According to WC, the (11-20) surface of CdHgTe2 in R3m (4.6 Å film) has a theoretical direct band gap of 1.801 eV.
According to DFT (PBEsol), the (100) facet of copper gallium oxide (CuGaO<sub>2</sub>) in Pna2<sub>1</sub>, orthorhombic (5.3 Å thick film) has a theoretical direct band gap of 0.461 eV. In experiments on bulk CuGaO2 (Pna21), the band gap is 1.47 eV (powder, diffuse reflectance absorption edge).
At the PBE+D3(BJ) level, portlandite CaH<sub>2</sub>O<sub>2</sub> shows a theoretical direct band gap of 4.315 eV.
At the HSE06@PBE level, the (110) surface of BN in F-43m (14.0 Å film) shows a theoretical direct band gap of 4.527 eV. As measured, BN (hexagonal (layered), P63/mmc) has a smallest direct gap of 6.42 eV (film, 300 K, photocurrent excitation spectroscopy).
According to DFT (PBEsol), the zinc-blende aluminum arsenide (110) surface in F-43m, cubic (6.1 Å thick film) has a theoretical direct band gap of 0.522 eV. Experimentally, bulk AlAs (zincblende, F-43m) has a smallest direct gap of 3.14 eV (300 K, transmission).
According to DFT (PBE), the Bi<sub>2</sub>Sb<sub>2</sub>Se<sub>3</sub>Te<sub>3</sub> (010) surface in Cm, monoclinic (4.2 Å thick film) has a theoretical direct band gap of 1.685 eV.
At the HSE03 level, HgMg3S3Se in P3m1 shows a theoretical direct band gap of 1.967 eV.
According to HSE06 hybrid DFT, the Cd<sub>3</sub>SSe<sub>2</sub> (001) surface in Immm, orthorhombic (17.7 Å thick film) has a theoretical direct band gap of 0.244 eV.
According to RPBE, the SnSi<sub>3</sub> (010) surface in Fmm2, orthorhombic (H-terminated 19.2 Å slab) has a theoretical direct band gap of 0.628 eV.
According to PBE+D3(BJ), the (110) surface of zinc-blende InSb in F-43m (13.9 Å film) has a theoretical direct band gap of 0.557 eV. Experiment gives bulk InSb (zincblende, F-43m) a band gap of 0.17 eV (300 K).
According to rSCAN, the BeZnO<sub>2</sub> (11-20) surface in P3m1, trigonal (5.9 Å thick film) has a theoretical direct band gap of 3.019 eV.
According to DFT-LDA, ScGe<sub>2</sub>SbS<sub>5</sub> in P3m1, trigonal has a theoretical direct band gap of 0.841 eV.
According to DFT (PBE), Na2Te in Fm-3m has a theoretical direct band gap of 2.118 eV.
At the revPBE+D3(BJ) level, In<sub>2</sub>GaAl<sub>2</sub>P<sub>5</sub> in R3m, rhombohedral shows a theoretical direct band gap of 1.021 eV.
At the GLLB-SC level, a sheet of HfZrSe4 in P21/m (2 layers) shows a theoretical direct band gap of 1.000 eV.
At the PBE+D3(BJ) level, the ZB indium phosphide (110) surface (6.3 Å thick film) shows a theoretical direct band gap of 1.137 eV. In the lab, bulk InP (F-43m) shows a band gap of 1.42 eV.
At the DFT (PBE) level, the LaH<sub>2</sub>F (11-20) surface in P6/mmm, hexagonal (4.1 Å thick film) shows a theoretical direct band gap of 3.299 eV.
According to DFT (PBEsol), BeCd<sub>2</sub>SSe<sub>2</sub> in Imm2, orthorhombic has a theoretical direct band gap of 0.985 eV.
According to DFT (PBE), the (11-20) facet of lanthanum yttrium oxide (LaYO<sub>3</sub>) in P3m1, trigonal (7.6 Å thick film) has a theoretical direct band gap of 3.040 eV.
At the HSE06@PBE level, the B3 beryllium sulfide (110) surface (15.5 Å thick film) shows a theoretical direct band gap of 4.340 eV.
According to HSEsol, the Pb<sub>2</sub>SeTe (11-20) surface in R-3m, rhombohedral (4.5 Å thick film) has a theoretical direct band gap of 1.944 eV. Measurements on bulk PbSe0.5Te0.5 (alloy, Fm-3m) find a band gap of 0.3 eV (300 K, optical gap).
According to LDA (VWN), a 2D form of HfSSe in P2<sub>1</sub>/m, monoclinic (1-layer slab) has a theoretical direct band gap of 0.670 eV.
At the DFT (PBEsol) level, the Mg<sub>3</sub>Cd<sub>2</sub>O<sub>5</sub> (010) surface in Immm, orthorhombic (6.7 Å thick film) shows a theoretical direct band gap of 1.724 eV.
At the DFT-LDA level, the monoclinic copper germanium sulfide (010) surface (11.3 Å thick film) shows a theoretical direct band gap of 0.347 eV. Measurements on bulk Cu2GeS3 (Cc) find a band gap of 1.59 eV (exciton photoluminescence).